First-principles data

- Ru2RhAl3 (P4/mmm), (110) surface, 4.2 Å film: HISS+SOC work function 4.80 eV
- BaMn₂Sn₂ (I4/mmm, No. 139), neutral interstitial helium atom, 25-atom host supercell: DFT-LDA D(E) averaged from about 0.4 eV below to about 0.4 eV above EF 0.584 states/eV per atom, net spin magnetic moment per cell 0.000 Bohr magnetons, maximum atom-resolved spin moment 3.348 Bohr magnetons
- Pd₃CuZn (Cmcm, No. 63), (001) face, film 4.0 angstroms in thickness: r²SCAN work function 5.02 eV
- ZrTaTiWC4 (Cm): GGA-PBEsol vL (polycrystal) 7.436 km/s, transverse wave speed cT in a polycrystalline solid 4.446 km/s, elastic-constant Debye temperature TD 661.2 K
- ordered Rb₀.₄Na₀.₆Br (C2/m, No. 12), neutral bromine vacancy defect (next to 4 Na), pure-element reservoirs, 30-atom supercell: r²SCAN E_f 4.41 eV
- SrAg₃Ga (I4mm, No. 107): r²SCAN+SOC D(E) averaged from about 0.2 eV below to about 0.2 eV above EF 0.447 states/eV per atom
- HfTiMoCo (F-43m), neutral Ti vacancy, 32-atom cell, from the pure elements: r²SCAN (remark: doubtful: the cells may be in different spin or electronic states, so their differences needn't come from the stated change) E_f 4.33 eV
- InSnI3 (R-3), neutral Sn vacancy, 30-atom cell: HSE (remark: doubtful) computed largest gap near EF 1.206 eV
- Cd₅ZnS₅Se (Cm, No. 8): r²SCAN computed largest gap near EF 1.537 eV, computed electronic gap between occupied and empty levels 1.537 eV
- AgCu₂Cl₄ (P4̄2m, No. 111), neutral silver vacancy defect, 28-atom host supercell: vdW-DF (remark: doubtful: the smearing may have much effect on the result) DOS spin polarization near EF -6.89 %, net spin magnetic moment per cell 1.012 Bohr magnetons, maximum atom-resolved spin moment 0.076 Bohr magnetons
- TaSn₄Se₁₀ (P3̄m1, No. 164): r²SCAN+D3(BJ) (remark: doubtful: the cell's symmetry or starting geometry may have kept it from a lower structure) D(E) averaged from about 0.4 eV below to about 0.4 eV above EF 0.195 states/eV per atom
- ordered Si₀.₅Sn₀.₅ (Cm, No. 8), gallium atom occupying a tin lattice site (next to 4 Si), Ga doping level: 12.5%: BLYP D(E) averaged from about 0.4 eV below to about 0.4 eV above EF 0.158 states/eV per atom
- CsSrTeF (P4/nmm, No. 129): GGA-PBEsol elastic-constant Debye temperature TD 143.2 K
- TaSi2C3 (Cm), neutral Ta-on-Si antisite (site 3 of 4), 36-atom cell: r²SCAN mean outward NN displacement Δr around the defect 0.153 Å, maximum atomic displacement in the host lattice 0.660 Å
- NaInGe (F4̄3m, No. 216), magnesium atom occupying a sodium lattice site, on 1 of 8 sublattice sites: HSE D(E) averaged from about 0.4 eV below to about 0.4 eV above EF 0.134 states/eV per atom
- ordered GaP₀.₈₇₅As₀.₁₂₅ (P1, No. 1), neutral arsenic-on-phosphorus antisite (site 4 of 7), pure-element reservoirs, 32-atom supercell: GGA-PBEsol E_f 0.22 eV
- PdNiAu₆ (I4/mmm, No. 139), (100) face, film 6.0 angstroms in thickness: GGA-PBEsol surface formation energy 1.43 J/m^2
- Cu₂GeTe₃ (Cm, No. 8), niobium atom occupying a germanium lattice site, on 1 of 5 sublattice sites: HSE D(E) averaged from about 0.4 eV below to about 0.4 eV above EF 0.177 states/eV per atom
- Hf₄CuZn₃ (P4/mmm, No. 123), neutral zinc vacancy defect (site 1 of 2), 32-atom host supercell: r²SCAN mean outward NN displacement Δr around the defect -0.077 Å, maximum atomic displacement in the host lattice 0.085 Å
- Mg₂ScZn (F4̄3m, No. 216), neutral magnesium vacancy defect (next to 4 Mg and 4 Sc), pure-element reservoirs, 32-atom supercell: MACE-MPA-0 (machine-learned potential) E_f 0.03 eV
- Ti₂V₅W₅ (P3m1, No. 156), neutral tungsten-on-titanium antisite (14-fold site), 36-atom host supercell: rSCAN D(E) averaged from about 0.4 eV below to about 0.4 eV above EF 1.072 states/eV per atom
- Mg4AgCu (I422), (100) surface, 6.5 Å film: r²SCAN+rVV10 work function 3.36 eV
- La3ZrSb5 (P63/mcm): HSE D(E) averaged from about 0.4 eV below to about 0.4 eV above EF 0.277 states/eV per atom
- La₃Sn₄Bi (I4/mcm, No. 140), neutral tin-on-bismuth antisite, pure-element reservoirs, 32-atom supercell: GGA-PBEsol E_f 0.19 eV
- Ca₄MgIn₃ (R3̄m, No. 166): r²SCAN heat of formation -0.48 eV per atom
- IrRh₂In₃ (Cmmm, No. 65), (010) face, film 6.6 angstroms in thickness: r²SCAN mean nearest-neighbor separation 2.738 Å, geometric slab thickness excluding atomic radii 4.766 Å, shortest nearest-neighbor distance 2.681 Å
- Ru3RhCo3 (R3m), (11-20) surface, 3.9 Å film: vdW-DF2 (remark: doubtful: it includes the strain energy of another functional's geometry) surface formation energy 1.96 J/m^2
- ordered CuIn₀.₅Al₀.₅Se₂ (Fmm2, No. 42): r²SCAN hole eff. mass (directional harmonic avg.) 0.255 m_e
- Cd4BeSTe4 (Cm): HSE computed band gap 1.33 eV
- chalcopyrite CuAlSe₂, palladium atom occupying an aluminum lattice site, on 1 of 10 sublattice sites: r²SCAN (remark: doubtful: the moment doesn't fit the electron count, so bands are partly filled on this k-mesh) computed largest gap near EF 1.152 eV, computed electronic gap between occupied and empty levels 0.000 eV [measured: undoped CuAlSe2 (I-42d): band gap = 2.74 eV (single crystal, 77 K, photoreflectance A exciton)]
- YPd2Zn4 (P42/mnm): r²SCAN D(E) averaged from about 0.4 eV below to about 0.4 eV above EF 0.351 states/eV per atom
- ZrNi₅Al₄ (P4/mmm, No. 123), neutral zirconium vacancy defect, pure-element reservoirs, 40-atom supercell: r²SCAN E_f 2.36 eV